We ran DFT (PBEsol) on Mg₄Se₃Te in P-43m, no. 215 (remark: without LO-TO splitting) and found that its highest-frequency Γ mode without LO–TO splitting is 312 cm-1.

We ran GFN1-xTB (tight binding) on WMoS3Se in Cm (-3% biaxial strain in the (100) plane) (remark: doubtful: it relaxed to a cell whose proportions differ from the given one's by over 8%) and found that its theoretical minimum direct band gap is 1.418 eV.

When Hf₃O₈Zr in P-4m2, no. 115 (under biaxial strain of +3% in the (110) plane, other dimensions fixed) is calculated with DFT (PBE), the strain energy Es is 22.84 meV/atom and the mean biaxial stress (tension positive) is 10.34 GPa.

When ilmenite-type lithium metaarsenate is calculated with vdW-DF-cx, the electron effective mass is 0.50 m_e.

We ran SCAN on L10 iron platinum in P4/mmm, no. 123 (under biaxial strain of +1.5% in the (001) plane, other dimensions fixed) and found that its magnetization M is 1.79 μ_B/atom. Measurements on unstrained FePt (P4/mmm) find a net moment of 1.7 μB/atom.

We ran r2SCAN meta-GGA on trigonal Te in P3121 and found that its directional harmonic mean hole mass ⟨1/mh*⟩⁻¹ is 0.242 m_e. When it is measured, the hole mass is 0.19 m_e (density-of-states).

When TiO2(B) in C2/m is calculated with DFT (PBE), the theoretical minimum direct band gap is 3.022 eV. When TiO2 (anatase, I41/amd) is measured, the smallest direct gap is 3.5 eV.

When PtS₄Zr in P2/m, no. 10 is calculated with PBE+D3(BJ) (remark: doubtful), the ε∞ (isotropic average) is 13.88 and the direction-averaged n(0) is 3.725.

When rutile hafnium oxide is calculated with optB88-vdW, the C33 is 477.1 GPa, the C44 is 103.4 GPa and the Hill-averaged Poisson ratio is 0.289. Experiment gives HfO2 (phase not stated) a Poisson's ratio of 0.2.

We ran PET-OMat-S+D3(BJ) (machine-learned potential) on LuCuSbI in P3m1 and found that its formation energy is -0.33 eV atom⁻¹.

When GeIrPd₃Si₃ in Pm, no. 6 is calculated with DFT (PBEsol), the formation energy is -0.61 eV atom⁻¹.

When zinc blende GeSi is calculated with RPBE+SOC, the theoretical minimum direct band gap is 1.745 eV.

When Al₄S₂SeTe in P3m1, no. 156 (under 3 GPa) is calculated with r2SCAN+D3(BJ), the theoretical band gap Eg is 0.56 eV.

We ran DFT (PBEsol) on white tin (tin) (remark: without LO-TO splitting) and found that its highest-frequency Γ mode without LO–TO splitting is 131 cm-1. In the lab, it shows a highest zone-centre phonon of 132.5 cm⁻¹ (β-Sn, Γ5 mode, neutron scattering).

When an ultrathin sheet of indium monosulfide (uniaxial strain of -1.5% in the sheet plane, transverse to the shortest primitive vector) is calculated with DFT (PBEsol), the ionisation energy is 6.43 eV.

When lead chloride in P4₂/mnm, no. 136 is calculated with LAK, the V/N is 34.8 A^3/atom. When PbCl2 (Pnma) is measured, the volume is 25.91 Å³/atom (diffraction).

When AlIn₂N₄Sb in I-4, no. 82 is calculated with DFT (PBEsol), the frequency of the lowest Γ-point optical mode (negative values denote imaginary frequencies) is 73.79 cm-1.

We ran DFT (PBE) on LaNi₃Pb₂ in P6/mmm, no. 191 (under 3 GPa) and found that its V/N is 19.7 A^3/atom.

We ran PET-OMat-S (machine-learned potential) on PbSn₉ in C2, no. 5 and found that its bulk modulus B is 42 GPa.

We ran MACE-MPA-0+D3(BJ) (machine-learned potential) on LaLuO₆Y₂ in Pm, no. 6 and found that its V/N is 14.0 A^3/atom.

We ran DFT (PBE) on icosahedral boron arsenide (B₆As) and found that its electron effective mass is 0.25 m_e.

When AgAu₅Sn₂ in Pm, no. 6 is calculated with MACE-MPA-0 (machine-learned potential) (remark: doubtful: it relaxed to a cell whose proportions differ from the given one's by over 8%), the bulk modulus B is 49 GPa.

We ran DFT (PBE) on ferric titanate in Cmc2₁, no. 36 (-3% axial strain in the [100] direction) and found that its directional harmonic mean hole mass ⟨1/mh*⟩⁻¹ is 1.334 m_e, its maximum local spin moment is 3.868 μB, its strain energy Es is 5.024 meV/atom and its longitudinal stress in uniaxial tension (+) or compression (−) is -4.447 GPa.

We ran rev-vdW-DF2 on lead bromide in Pnma, no. 62 (-1% axial strain in the [100] direction) and found that its theoretical minimum direct band gap is 2.479 eV.